Simulation summary

Ti2Pt2S6TeSe (space group No. 8) by rVV10 => energy of formation -0.84 eV per atom
HfZr3Zn2 (space group No. 99) by GGA-PBEsol => energy of formation -0.18 eV per atom
α-FeSi2 by DFT-LDA => energy of formation -0.56 eV per atom [expt.: formation enthalpy = -77.8 kJ/mol (tetragonal)]
HfSnS4 (space group No. 65) by r²SCAN => energy of formation -1.03 eV per atom
Mg3Hf3Ni5Pd (space group No. 35) by GGA-PBEsol => energy of formation -0.39 eV per atom
KAgZnS2 (space group No. 13) by AM05 => energy of formation -0.67 eV per atom
ZrCo5 (space group No. 216) by r²SCAN => energy of formation -0.13 eV per atom
Cs4TlBr5 (space group No. 79) by DFT-LDA (remark: doubtful: it includes the strain energy of another functional's geometry) => energy of formation -1.78 eV per atom
HfTi2O (space group No. 65) by LAK => energy of formation -1.53 eV per atom
TiRu2AgAl2 (space group No. 65) by r2SCAN+SOC => energy of formation -0.52 eV per atom
WIr (space group P4/nmm) by HSE => energy of formation -0.12 eV per atom
Sn3Be3Se4Te2 (space group No. 156) by r2SCAN+SOC => energy of formation -0.37 eV per atom
LaScV2O8 (space group No. 119) by GGA-PBEsol => energy of formation -2.98 eV per atom
Ca2O2BrCl (space group No. 12) by DFT-LDA => energy of formation -2.56 eV per atom
Ba3Zn2P4 (space group C2/m) by vdW-DF3-opt2 => energy of formation -0.89 eV per atom
NaAg3ZrTe4 (space group No. 215) by DFT-LDA (remark: doubtful: it includes the strain energy of another functional's geometry) => energy of formation -0.43 eV per atom
CuZr2As3 (space group No. 115) by N12 => energy of formation -0.76 eV per atom
Ca2GeSe4 (space group No. 40) by r²SCAN => energy of formation -1.42 eV per atom
In4PN2Sb (space group P-4m2) by GGA-PBEsol => energy of formation 0.16 eV per atom
InGa3AlP5 (space group R3m) by SevenNet-l3i5 (machine-learned potential) => energy of formation -0.41 eV per atom
NiYSe (space group No. 38) by SevenNet-0 (machine-learned potential) => energy of formation -1.06 eV per atom
LaPd2Si (space group R-3m) by HSE => energy of formation -0.97 eV per atom
TaNbFe (space group Imma) by LAK (remark: doubtful: it includes the strain energy of another functional's geometry) => energy of formation 0.35 eV per atom
Ti3ZnC2 MAX phase by HSE => energy of formation -0.82 eV per atom
TiInSeS (space group No. 160) by GGA-PBEsol => energy of formation -0.97 eV per atom
Rb2SnCl2Br4 (space group No. 12) by GGA-PBEsol => energy of formation -1.43 eV per atom
Hf4Zr (space group I4/m) by r²SCAN => energy of formation 0.08 eV per atom
CaYCuAg (space group No. 216) by rev-vdW-DF2 => energy of formation -0.23 eV per atom
K4GaB3C4 (space group Imm2) by r²SCAN => energy of formation 0.30 eV per atom
zincblende BeS (space group No. 216) by rVV10 => energy of formation -1.22 eV per atom [expt.: formation enthalpy = -233 kJ/mol (298 K, thermochemical tables)]
CaGa2As2 (space group No. 166) by r²SCAN => energy of formation -0.78 eV per atom
In3GaAs2Sb2 (space group No. 12) by HSE => energy of formation -0.01 eV per atom